Computed values

Compound  Symmetry  Case  Method  Remark  Result  measured
Al4P2AsSb  Cm  -  DFT-PBE  -  ρ_calc 3.227 g/cm^3; average nearest-neighbor distance ⟨dNN⟩ 2.432 angstrom; unit cell dimension a 13.43 angstrom; unit-cell edge length b 4.055 angstrom; c lattice constant 7.032 angstrom; β (conventional cell) 100.0 deg  -
BN  F-43m  +3% biaxial strain in the (111) plane, other dimensions held  DFT-PBE  without LO-TO splitting  highest-frequency Γ mode without LO–TO splitting 1014 cm⁻¹  unstrained BN (zinc blende, F-43m): highest zone-centre phonon = 1055 cm⁻¹ (UV Raman)